DFT results

Formula; Symmetry; System; lab value; Method; Calculated band gap Eg [eV]
monoclinic indium orthotantalate; -; on the r2SCAN structure; -; CAM-B3LYP; 8.49
CuHg(SeO3)2; P21/c; -; -; HSE06+D3; 3.83
cubic calcium zirconium trioxide; -; -; -; r2SCAN0; 6.09
PbCuAsS3; Pmn21; -; band gap 1.31 eV (orthorhombic); HSEsol; 1.65
beta-CdTeO3; Pnma; on the r2SCAN structure; CdTeO3 (phase not stated): band gap 3.9 eV (direct); r2SCANh; 3.76
RuSe2; Pa-3; -; band gap 0.76 eV (single crystal, optical absorption); optB86b-vdW; 0.19
Ba5Ta4O15; P-3m1; on the r2SCAN structure; band gap 4.5 eV (powder, diffuse reflectance); DD-r2SCANH with spin-orbit coupling; 5.31
rhombohedral CsGeBr3; R3m; on the r2SCAN+rVV10 structure; -; PBEsol with ACBN0's U's; 1.42